DFT results

| crystal | space group | theory | remark | result | measured |
|---|---|---|---|---|---|
| BaSO4 | I41/amd | r2SCAN meta-GGA | - | volume 16.1 Å³ per atom | BaSO4 (Pnma): volume = 14.44 Å³/atom (diffraction) |
| LuScNb2O8 | I-4m2 | DFT-LDA | - | harmonic average of the effective mass of holes over crystal directions 1.360 mₑ | - |
| SnBi2S2Te2 | R3m | HSE06 hybrid DFT | - | theoretical min. direct gap 0.250 eV | - |
| AgAlS2 | R-3m | HSE06 hybrid DFT | - | theoretical band-gap energy 2.62 eV | AgAlS2 (I-42d): band gap = 3.13 eV (single crystal, room-temperature gap) |
| AgGa5Te8 | P-42m | PET-OMat-S (machine-learned potential) | without LO-TO splitting | highest phonon wavenumber at q = 0 (without LO–TO splitting) 220 cm-1 | - |
| Y3MoRu4 | P4/mmm | GGA-PBEsol | - | theoretical band-gap energy 0.00 eV | - |
| Mn2FeGa | P4/mmm | RPA@PBEsol | doubtful: it includes the strain energy of another functional's geometry | formation energy -0.06 eV/atom | - |
| Tl4Pt2S2TeSe | Cm | GGA-PBEsol | - | electronic DOS in a window of about ±0.2 eV centered on the Fermi energy 0.132 states/eV per atom | - |